DFT results

## Nb2CO2 (No. 166)
r2SCAN+D3(BJ) results
mean atomic volume: 11.9 Å³/atom

## InGa4N3Bi2 (No. 160)
r2SCAN results
mean atomic volume: 18.6 Å³/atom

## La2Ir5PtCd (No. 8), under 20 GPa
PET-OMAD-S (machine-learned potential) results
mean atomic volume: 17.2 Å³/atom

## Fe4Co2PtNi3 (No. 38)
PET-OMat-S (machine-learned potential) results
mean atomic volume: 11.7 Å³/atom

## TlAgCdS2 (P2/c)
PET-OMAD-S (machine-learned potential) results
mean atomic volume: 24.8 Å³/atom

## LaCeCu2Sn2 (No. 187)
PBEsol results
mean atomic volume: 23.1 Å³/atom

## Co3SiGe2 (No. 164)
r2SCAN results
remark: doubtful
mean atomic volume: 11.7 Å³/atom

## MgZnBiSbN4 (No. 7), -1% (001) biaxial strain
PBEsol results
mean atomic volume: 14.7 Å³/atom

## CsFeF6 (R-3m)
PBEsol results
mean atomic volume: 17.0 Å³/atom

## TaIr6Ni2 (C2/m)
r2SCAN results
mean atomic volume: 13.9 Å³/atom

## SnSb4Se7 (No. 164)
rev-vdW-DF2 results
mean atomic volume: 27.1 Å³/atom

## Ba2MnSe4 (No. 139)
PBEsol results
remark: not the ground state; doubtful: it relaxed to a cell whose proportions differ from the given one's by over 8%
mean atomic volume: 26.8 Å³/atom

## Cu2CdSiSe2Te2 (C2), -2% uniaxial strain along [001]
HSE06 results
mean atomic volume: 25.2 Å³/atom

## Al7P3As3Sb (No. 44)
r2SCAN results
mean atomic volume: 22.7 Å³/atom

## InPS3 (No. 71)
LDA results
remark: doubtful: it relaxed to a cell whose proportions differ from the given one's by over 8%
mean atomic volume: 21.2 Å³/atom

## rock-salt BaS (Fm-3m), +0.8% biaxial strain in the (111) plane
LDA results
mean atomic volume: 31.3 Å³/atom
measured: unstrained BaS (Fm-3m): volume = 32.58 Å³/atom (diffraction)

## Pt5LiAg2 (No. 139)
r2SCAN results
mean atomic volume: 15.2 Å³/atom

## Sn3Ge5Se8 (No. 8), Cm ordering, 25% unlike pairs
rev-vdW-DF2 results
mean atomic volume: 25.0 Å³/atom

## MnGe4 (No. 69)
r2SCAN results
mean atomic volume: 17.8 Å³/atom

## kesterite-type Cu2ZnGeTe4, [001] axis strained uniaxially by +1.5%
PBEsol+D3(BJ)+U results
mean atomic volume: 25.6 Å³/atom

## Ni3Pd2Al (C2/m)
PBEsol results
mean atomic volume: 12.3 Å³/atom

## palladium monotelluride (PdTe) (No. 225), +0.5% (001) biaxial strain
PET-OMat-S (machine-learned potential) results
mean atomic volume: 22.0 Å³/atom
measured: unstrained PdTe (P63/mmc): volume = 21.17 Å³/atom (diffraction)

## Cs4Pb2Cl4IBr3 (No. 38)
PBEsol results
mean atomic volume: 40.6 Å³/atom

## MoPt3 (No. 59)
MACE-MPA-0 (machine-learned potential) results
mean atomic volume: 15.3 Å³/atom